DFT results

When Sr2Bi2S5 (P-3m1) is calculated with HSE06, the calculated minimum vertical gap between the valence and conduction bands is 1.79 eV.
Measurements on MgP2O6 (amorphous) find a density of 2.43 g/cm³ (melt-quenched glass). We ran r2SCAN on MgP2O6 (C2/c) and found that its ρ is 2.98 g cm⁻³, its ΔE vs. competing phases is -41 meV atom⁻¹ and its crystal binding energy relative to isolated atoms is 5.43 eV atom⁻¹.
We ran an optimally tuned hybrid (PBE-based, with a spin-orbit correction) on Be2GeSiP4 (I-4) and found that its calculated lowest direct band gap minus fundamental band gap from the optimally tuned hybrid is 0.36 eV.
Experimentally, Li4Ti5O12 (alloy, Fd-3m) has a band gap of 3.14 eV (film, 295 K, spectroscopic ellipsometry). We ran r2SCAN+U on Li4Ti5O12 (C2/c) and found that its calculated minimum vertical gap between the valence and conduction bands is 3.41 eV.
When ScInSe2 (R-3m) is calculated with AMSET (on HSE06's bands), the electron mobility (μe) in the PD is 26.0 cm²/(V s) and the photodiode hole mobility μh is 104.0 cm²/(V s).
We ran HSE06 on Zr3SnO8 (P-43m) and found that its calculated minimum vertical gap between the valence and conduction bands is 5.83 eV and its calculated band gap with SOC is 5.77 eV.
We ran r2SCAN+U on 2H-AgCoO2 (P63/mmc) and found that its magnetic moment per atom is 0.00 μB/atom.
We ran phonons at Γ and the response to a field (r2SCAN+rVV10) on BiIrS (P213) (temperature: 600, carriers: electrons, doping: 19) and found that its static permittivity entered in the AMSET transport calculation is 25.6 and its effective polar phonon energy is 20 meV.
When MgZnTeSe (R3m) is calculated with HSE06, the calculated energy band gap is 2.48 eV.
We ran r2SCAN on chalcopyrite-type zinc silicon diphosphide and found that its magnetic moment per atom is 0.00 μB/atom.
When MgNi5Be4 (P4/mmm) is calculated with G0W0@r2SCAN, the G0W0 electron lifetime at 2 eV is 6.6 fs, the λ_IMFP of electrons at an energy of 2 eV (G0W0) is 6.2 nm, the λ_IMFP of electrons at an energy of 5 eV (G0W0) is 1.2 nm, the quasihole lifetime at 2 eV from one-shot GW is 5.7 fs and the G0W0 hole inelastic mean free path at 2 eV is 0.78 nm.
When RePd3 (C2/m) is calculated with r2SCAN+rVV10, the ωp,mid/ωp,max (principal values) is 0.74, the fraction of incident solar radiation absorbed by a flat surface is 30 %, the daylight transmittance at a film thickness of 10 nm is 11 %, the LSPR quality factor −ε′/ε″ (λ = 1064 nm) is 0.21, the R(1064 nm) is 73 % and the reflectance difference between polarizations at 1064 nm is 10 points.
We ran r2SCAN on Sr3CuZn2 (Pnma) and found that its cell volume per atom is 30.5 Å^3/atom.
When theta-TaN (P-6m2) is calculated with HSE06, intrinsic part, bands filled at 300 K, the σSH (HSE06) is -159 ħ/e S/cm and the unconventional spin Hall conductivity (HSE06, spin polarisation along the spin flow) is 250 ħ/e S/cm.
We ran r2SCAN on the (013) surface of Pd2In (Pnma) and found that its surface formation energy is 1.22 J/m^2.
We ran r2SCAN+rVV10 on K3SbO4 (P2/c) and found that its cell volume per atom is 15.9 Å^3/atom.
We ran r2SCAN+rVV10 on B3 strontium monoselenide and found that its modulus of rigidity is 3.6 GPa and its Young modulus is 10.5 GPa.
We ran r2SCAN on Nb6PdPt (Pm-3) and found that its E_form is -0.31 eV atom⁻¹.
When MgZnSeS (P3m1) (temperature: 300) is calculated with Boltzmann equation in the hybrid HSE06, the average lattice thermal conductivity at 300 K from the Boltzmann transport equation (HSE06) is 16.83 W/(m·K), the lowest principal lattice thermal conductivity (LTC) at 300 K from an HSE06 phonon BTE calculation is 13.24 W/(m·K), the ratio of largest to smallest principal lattice thermal conductivity at 300 K from the phonon Boltzmann equation at the HSE06 level is 1.41, the mean ratio of phonon linewidth to phonon frequency at 300 K from the Boltzmann equation with HSE06 force constants is 1.04 % and the relative weight of the Wigner coherence term in κ_lat at 300 K (BTE with the HSE06 hybrid functional) is 0.40 %.
We ran r2SCAN on MgZr(BO3)2 (R-3) and found that its E_form is -3.04 eV atom⁻¹.
When LiBa2Ir (R3m) is calculated with r2SCAN+rVV10, the cell volume per atom is 34.6 Å^3/atom.
We ran r2SCAN+rVV10 on SrNi4Sn2 (I4/mcm) and found that its E_form is -0.30 eV atom⁻¹.
When sodium yttrium orthosilicate (NaYSiO4) (Pnma) is calculated with r2SCAN, the magnetic moment per atom is 0.00 μB/atom.
When Sc2TiO5 (Pnma) is calculated with r2SCAN with the gap of HSE06, with independent particles, the film extinction coefficient at 532 nm is 0.00 and the optical constant n of the film at a wavelength of 532 nm is 2.19.